DFT results

InGaZnO4 [P2/m], Fe on Ga's site, with its cations ordered, net spin 4 μB at charge +1 and 5 μB at charge 0 | r2SCAN (remark: from an extrapolated curve; such barriers missed their lab check, and real ones can be far lower) | Marcus barrier for electron capture in charge state +1 0.07 eV | classical h⁺ capture barrier (CCD curve crossing, q_initial = 0) 0.06 eV | Marcus barrier for valence-band hole capture by the 0 charge state 0.07 eV
a CuInP2S6-type monolayer of CuInP2S6, at -2% biaxial strain, relaxed from a polar start, dipole pointing up | PBEsol (remark: not checked against measurements) | in-plane lattice parameter a 5.927 Å | thickness between the outermost atomic planes 3.39 Å | 2D electric polarization along the upward surface normal 3.620 pC/m | electrostatic potential step ΔV (upper minus lower vacuum) 0.409 V | mean in-plane 2D stress (positive if tensile) -2.11 N/m
gas-phase reaction LaCl2(OH) → LaCl2 + OH | CCSD(T)//PBE0-D3(BJ) (remark: not checked against measurements) | bond dissociation enthalpy at 298 K 533.9 kJ mol⁻¹
Gd-doped wurtzite AlN with Gd on 16.7% of cation sites, (0001) film, biaxial strain ε = +1%, one quasi-random cation arrangement in an Al₄₀Gd₈N₄₈ cell | r2SCAN+rVV10 (remark: not checked against measurements) | a-axis lattice constant 3.260 Å | lattice constant c 5.067 Å
previously adsorbate-free (10-10) face of AlN loaded with 2.2 HF per square nanometer, in-plane supercell area: 0.93 nm2 | r2SCAN+rVV10 | valence band maximum of the slab's upper half relative to vacuum -6.64 eV | conduction band minimum of the slab's upper half relative to vacuum -2.90 eV
Pd₂Si (dipalladium silicide) [P-62m], V_Si–N complex, the lowest of the inequivalent Si sites, N next to 1 Si and 3 Pd, host Si displaced off the lattice sites | r2SCAN+rVV10 on rescaled r2SCAN geometries (remark: not checked against measurements; the whole cell distorts, so it may depend much on the cell's size) | interstitial N–vacancy binding energy without zero-point correction (positive = attractive) 0.65 eV | energy released when the vacancy captures an interstitial N atom (positive if exothermic, with r²SCAN zero-point correction) 0.64 eV
CrB-type niobium monoboride | PBEsol | cell parameter a 3.2772 Å | lattice parameter b 8.6899 Å | lattice parameter c 3.1523 Å [experiment: a = 3.297, b = 8.722, c = 3.165 Å (on the paper's own axes)]
reaction H2* → 2 H* on Al-terminated γ-TiAl(110) | r2SCAN+rVV10//rev-vdW-DF2 (remark: not checked against measurements; the slab's lower magnetic state isn't used) | reaction energy at infinite separation of the adsorbed species -1.23 eV
LaCuAl3 [I4mm], r2SCAN structure | r2SCAN + Boltzmann transport with a constant relaxation time (remark: this method missed its lab check on Hall coefficients for a constant mean free path) | initial slope dρ_H/dB of the ordinary Hall resistivity for B ∥ a at 295 K (negative if electron-like) 1.58 ×10⁻¹⁰ m³/C | low-field ordinary Hall coeff. (295 K, B ∥ c, n-type negative) 0.644 ×10⁻¹⁰ m³/C | orientation-averaged normal Hall coefficient at 295 K (low field, negative for n-type conduction) 1.27 ×10⁻¹⁰ m³/C
pristine (010) facet of Pnma NiSi (smallest lattice constant b), surface Ni atom (bonded to 4 Si, and to Cl of the adsorbate; 0.2 Å above the adsorbate-free surface's top heavy atom) beside reacted GaCl3 (split into Cl2Ga (on Ni and Si) and Cl (on Si)), θ = 0.89 nm⁻² | PBEsol ΔSCF on r2SCAN+rVV10 geometries (remark: its lab check passed, but had no case like this; the thin slab distorts; the surface is metastable, as it has a lower form; other products may be lower) | Ni 2p3/2 binding energy shift relative to the substrate peak -0.88 eV
deposition of NbSi₂(s) from NbF₅(g) and 13/4 SiH₄(g), releasing 5/4 SiF₄(g) and 13/2 H₂(g) | ωB97M(2) with measured sublimation enthalpies and rev-vdW-DF2's formation energy of the solid (remark: the same calculation in ωB97M-V missed its lab check) | reaction enthalpy at 298 K -4.68 eV
YPt₂Si₂ [I4/mmm], r2SCAN-relaxed structure | HSE06 + Boltzmann transport with a constant relaxation time (remark: the same calculation in r2SCAN missed its lab check on Hall coefficients for a constant mean free path) | initial slope dρ_H/dB of the ordinary Hall resistivity for B ∥ a at 295 K (negative if electron-like) 1.77 ×10⁻¹⁰ m³/C | low-field ordinary Hall coeff. (295 K, B ∥ c, n-type negative) -1.62 ×10⁻¹⁰ m³/C | orientation-averaged normal Hall coefficient at 295 K (low field, negative for n-type conduction) 0.637 ×10⁻¹⁰ m³/C